Simulation summary

| formula | space group | case | method | remark | result | observed |
|---|---|---|---|---|---|---|
| WN2 | Fd-3m, cubic | uniaxially strained by +4.5% along [001] | GW (G₀W₀@PBE) | - | calculated electronic band gap 0.7 eV | - |
| NaGaSe2 | I4/mcm | - | PET-OMat-S (machine-learned potential) | - | modulus of rigidity (Hill average) 9.52 GPa; Hill-averaged Young's modulus 25.43 GPa; elastic stiffness constant C11 31.99 GPa; elastic stiffness constant C12 29.45 GPa; elastic stiffness constant C13 5.77 GPa; elastic stiffness constant C33 91.62 GPa | - |
| MnZn4S5 | P3m1, trigonal | P3m1 ordering, 10% unlike pairs | PBE | - | magnetic moment 0.5 Bohr magnetons per atom | - |
| WRe7 | Pmmm, orthorhombic | uniaxially strained by -1.5% along [100] | PBEsol | - | density of electronic states g(E) within roughly 0.2 eV on either side of the Fermi level 0.811 states/eV per atom; E_strained − E_unstrained 4.984 meV per atom; applied uniaxial stress (σ > 0 for tension) -7.356 GPa | - |
| WSn3S8 | R-3m, rhombohedral | - | PBE | - | a-axis lattice constant 7.511 Å; c 17.87 Å; ρ 4.545 g/cm3; mean nearest-neighbour (NN) spacing 2.510 Å; shortest bond length from W to its first coordination sphere 2.422 Å; distance from W to its farthest first-shell neighbor 2.422 Å | - |
| HfTi3O8 | Cm, monoclinic | under biaxial strain of +3.6% in the (001) plane | GFN1-xTB (tight binding) | - | calculated lowest direct bandgap 1.940 eV | - |
| V5BO9 | Cmc21, orthorhombic | - | PBE+U | - | enthalpy of formation -2.5 eV/atom | - |
| LiGaSSe | I212121, orthorhombic | - | PBE | - | lowest q = 0 optical phonon frequency ν_opt (minus sign if imaginary) 86.17 1/cm | - |
| NaFeO2 | C2/m, monoclinic | uniaxially strained by -1% along [001] | PBEsol | - | distance from Na to its farthest first-shell neighbor 2.350 Å; average transverse strain 0.189 % | - |
| MnFe2Co4Ni5 | Pmm2, orthorhombic | under biaxial strain of +1.6% in the (001) plane | PBE | - | magnetic moment 1.5 Bohr magnetons per atom | - |
| half-Heusler MnPdSb | F-43m, cubic | alternating spin-up and spin-down (001) planes | SCAN | doubtful: it includes the strain energy of another functional's geometry | E − EFM (FM-initialized reference) 115.7 meV per Mn atom | - |
| Sn2SSe | R-3m, rhombohedral | with the lattice vectors of Pb2SSe | PET-OMat-S (machine-learned potential) | - | modulus of rigidity (Hill average) 21.23 GPa; Hill-averaged Young's modulus 52.94 GPa; elastic stiffness constant C11 61.36 GPa; elastic stiffness constant C12 18.53 GPa; elastic stiffness constant C13 24.83 GPa; elastic stiffness constant C33 54.50 GPa | - |
| WMoS4 | R3m, rhombohedral | under biaxial strain of +2.4% in the (0001) plane | MACE-MPA-0+D3(BJ) (machine-learned potential) | - | E_strained − E_unstrained 20.26 meV per atom; average in-plane stress (tensile positive) 7.276 GPa | - |
| Mg3Al2O6 | R3m | +1.6% biaxial strain in the (0001) plane | PBEsol | - | ε⊥ (normal to the (0001) plane) -1.116 % | - |
| Ca2CuO3 | Immm, orthorhombic | - | PBE | - | enthalpy of formation -2.2 eV/atom | - |
| KBBF (KBe2BO3F2) | - | -2.25% biaxial (0001) strain at constant perpendicular cell length | PET-MAD-S 1.6 (machine-learned potential) | - | E_strained − E_unstrained 11.56 meV per atom; average in-plane stress (tensile positive) -7.378 GPa | - |
| HfZrO4 | Pc, monoclinic | - | GLLB-SC | - | directionally averaged hole effective mass (harmonic mean) 2.175 m_e | - |
| NaCl-type BaS | - | with the lattice vectors of BaSe | PBEsol | - | calculated electronic band gap 2.1 eV | unstrained BaS (Fm-3m): band gap 3.81 eV (an indirect gap, at an unstated temperature) |
| FeCoNi | P3m1 | +2% uniaxial strain along [0001], other dimensions held | PBEsol | - | density of electronic states g(E) within roughly 0.2 eV on either side of the Fermi level 1.223 states/eV per atom; ⟨vF⟩ 2.499 10⁵ m/s; spin polarization near the Fermi level -64.10 %; maximum local spin moment 2.393 μ_B; E_strained − E_unstrained 4.626 meV per atom; applied uniaxial stress (σ > 0 for tension) 7.503 GPa | - |
| CaPbSn2O6 | Amm2, orthorhombic | P = 4 GPa | PBE | - | calculated electronic band gap 1.7 eV | - |
| GaInO3 | R32 | +1.5% uniaxial strain along [0001], other dimensions held | HSE06@PBE | - | calculated electronic band gap 3.1 eV | unstrained GaInO3 (β-Ga2O3 type, C2/m): band gap 3.3 eV (approximate) |
| YFeNi4O8 | F-43m, cubic | - | PBE | - | magnetic moment 0.1 Bohr magnetons per atom | - |
| GaSc5N6 | P-6m2, hexagonal | uniaxially strained by +1.5% along [0001] | r2SCAN | - | a-axis lattice constant 3.668 Å; c 13.60 Å; ρ 3.968 g/cm3; mean nearest-neighbour (NN) spacing 2.118 Å; shortest bond length from N to its first coordination sphere 2.118 Å; distance from N to its farthest first-shell neighbor 2.311 Å | - |
| AlB3N4 | Pmm2 | at 3 GPa | rev-vdW-DF2 | - | a-axis lattice constant 2.621 Å; lattice parameter b 5.900 Å; c 9.367 Å; ρ 2.647 g/cm3; mean nearest-neighbour (NN) spacing 1.478 Å; shortest bond length from B to its first coordination sphere 1.414 Å | - |